Calculated properties

Crystal & Symmetry & System & Functional & Volume [Å³ per atom] & measured \\
\hline
NaZnCdAlSe$_3$S & No. 1 & - & PBEsol & 24.7 & - \\
WC-type zirconium monotelluride & - & under uniaxial strain of +0.75% in the [11$\bar{2}$0] direction & WC & 23.9 & unstrained ZrTe (P-6m2): volume = 23.63 Å³/atom (diffraction) \\